Computed values

With DFT (PBEsol), we obtain for triclinic Ga₂CuLiSe₃S [P1, no. 1] a longitudinal wave speed cL in a polycrystal of 4.358 km s⁻¹, a transverse sound velocity vt of the polycrystalline aggregate of 2.296 km s⁻¹ and a ΘD (elastic) of 276.1 K.

Calculations on ThTlInF6 [P-6] (+3% biaxial strain in the (0001) plane) with HSE06 hybrid DFT (remark: without LO-TO splitting) yield a highest Γ-point phonon frequency of 431 cm^-1.

Calculations on MgHgSe2 [P21/m] with evGW0@r²SCAN yield a calculated smallest valence-to-conduction band gap at the same k-point of 1.605 eV.

Calculations on HfTiAuCu [P4mm] with r2SCAN meta-GGA yield a ρph(300 K) in the ab plane of 16.55 μΩ·cm, a phonon contribution to the c-axis resistivity at room temperature of 30.02 μΩ·cm, an electron-phonon mass enhancement parameter λ of 0.293 and an electron mean free path (EMFP) at room temperature of 7.048 nm.

Calculations on rock-salt TiN [Fm-3m] with r2SCAN meta-GGA yield an a-axis lattice constant of 4.233 angstrom, a density of 5.420 g/cm3, a ⟨dNN⟩ of 2.116 angstrom, a minimum first-shell distance around Ti of 2.116 angstrom and a longest Ti bond length in the first coordination shell of 2.116 angstrom. As measured, TiN (Fm-3m) has a = 4.24 Å (rock salt, 300 K) and a density of 5.43 g/cm³ (face-centred cubic).

Calculations on orthorhombic AuK₂Br₃Cl [Amm2, no. 38] with HSE06 hybrid DFT yield an electronic DOS in a window of about ±0.4 eV centered on the Fermi energy of 0.302 states/eV per atom, a G_Hill of 5.91 GPa, an E_Hill of 15.09 GPa, a maximum phonon frequency at Γ (simulation cell) of 237.0 cm^-1, a Hill-averaged Poisson ratio of 0.277 and a longitudinal wave speed cL in a polycrystal of 2.239 km s⁻¹.

With vdW-DF-C09, we obtain for Mg2Pb2SnS5 [R3m] an atomic volume of 22.6 Å³/atom.

With DFT (PBEsol), we obtain for trigonal ZnCdMnO₃ [P-3m1, no. 164] (on the lattice of MgCdZnO3) a lowest zone-center optical phonon frequency (negative if imaginary) of 31.88 cm^-1.

Calculations on rhombohedral HfZnLa₂O₆ [R-3, no. 148] with PBEsol+U yield an atomic volume of 12.6 Å³/atom.

With r²SCAN+rVV10, we obtain for half-Heusler FeTaSb a harmonic average of the effective mass of holes over crystal directions of 0.915 m_0.

With PET-OMAD-S (machine-learned potential), we obtain for orthorhombic Ba₂GeSe₄ [Ama2, no. 40] (-1.6% biaxial strain in the (001) plane) an atomic volume of 30.8 Å³/atom. Experimentally, unstrained Ba2GeSe4 (P21/m) has a volume of 30.72 Å³/atom (diffraction).

With r2SCAN meta-GGA, we obtain for hexagonal Ta₃Zr₃SiAs₂ [P-62m, no. 189] a density of 10.20 g/cm3, a ⟨dNN⟩ of 2.688 angstrom, an a-axis lattice constant of 7.127 angstrom, a lattice parameter c of 3.680 angstrom and a ⟨dNN⟩ (Ta site, 12-fold coordination) of 2.945 angstrom.

Calculations on Sr2CuGa3 [P-6m2] with MS2 yield an electronic DOS in a window of about ±0.2 eV centered on the Fermi energy of 0.684 states/eV per atom.

Calculations on Ga2Al3N3P2 [R3m] (at 2.5 GPa) with r²SCAN+SOC yield an atomic volume of 14.0 Å³/atom.

With PBEsol+DMFT, we obtain for hexagonal TaNb₄CN₄ [P-6m2, no. 187] a largest long-lived d-shell local moment in the paramagnetic state of 0.077 μ_B, a max. d-shell μ_inst of 1.623 μ_B and a mass enhancement m*/m of 1.075.

Calculations on tetragonal ordered Si₂.₅Ge₀.₅C₂ [I-4m2, no. 119] with PET-MAD-S 1.6 (machine-learned potential) yield a lowest zone-center optical phonon frequency (negative if imaginary) of 114.9 cm^-1.

Calculations on tetragonal Na₃H₂At [I4/mmm, no. 139] with PET-MAD-S 1.6 (machine-learned potential) yield an atomic volume of 21.2 Å³/atom.

Calculations on tetragonal CaRbCsF₄ [I4mm, no. 107] with r²SCANh yield a calculated smallest valence-to-conduction band gap at the same k-point of 7.881 eV.

With rVV10, we obtain for Hf2SnS5Se [P3m1] an atomic volume of 23.5 Å³/atom.

Calculations on tetragonal Ga₃CuP₂Te₂ [P-4m2, no. 115] with r2SCAN meta-GGA yield a ΔHf of -0.39 eV atom⁻¹.

Calculations on tetragonal CuCo₂Ti₃ [P4/mmm, no. 123] (+3% biaxial strain in the (001) plane) with EAM (force field) (remark: without LO-TO splitting) yield a highest Γ-point phonon frequency of 271 cm^-1.

With SG4, we obtain for tetragonal Al₄NP₃ [P-4m2, no. 115] (remark: without LO-TO splitting) a highest Γ-point phonon frequency of 524 cm^-1.

Calculations on rhombohedral TaMgN₂ [R-3m, no. 166] with r²SCAN+D3(BJ) yield an electronic DOS in a window of about ±0.2 eV centered on the Fermi energy of 0.249 states/eV per atom and an average electron speed at the Fermi level of 6.963 10⁵ m/s.

With r²SCAN+D3(BJ), we obtain for orthorhombic PbCdAg₂S₂Se₂ [Fmm2, no. 42] (remark: doubtful: it includes the strain energy of another functional's geometry) a ΔHf of -0.32 eV atom⁻¹.

With AM05, we obtain for CsTlSe [C2/m] a ΔHf of -0.74 eV atom⁻¹.

With r²SCAN+D3(BJ), we obtain for monoclinic ordered Zr₀.₅Ti₀.₅Se₂ [P2/m, no. 10] (-2% uniaxial strain along [010]) (remark: without LO-TO splitting) a highest Γ-point phonon frequency of 295 cm^-1.

With HSE06 hybrid DFT, we obtain for rhombohedral SrKSCl [R3m, no. 160] a calculated smallest valence-to-conduction band gap at the same k-point of 4.279 eV.

With DFT (PBEsol), we obtain for orthorhombic Rb₂IBrF₂ [Cmcm, no. 63] a static k value of 9.1.

With HSE06 hybrid DFT, we obtain for Sr2Sb2O2S3 [C2/m] a density of 4.588 g/cm3, a ⟨dNN⟩ of 2.317 angstrom, an a-axis lattice constant of 13.02 angstrom, a cell length b of 3.895 angstrom, a lattice parameter c of 9.518 angstrom and a conventional unit cell angle β of 124.9 degrees.

Calculations on monoclinic InHgAgSe₃ [Cm, no. 8] with PET-OMat-S (machine-learned potential) yield a lowest zone-center optical phonon frequency (negative if imaginary) of 23.22 cm^-1.

Calculations on tetragonal Pt₂LaGe₂ [I4/mmm, no. 139] with DFT (PBEsol) yield an atomic volume of 19.2 Å³/atom.

Calculations on K2PbGeBr6 [R3] (at 6 GPa) with PET-MAD-S 1.6 (machine-learned potential) yield an atomic volume of 27.9 Å³/atom.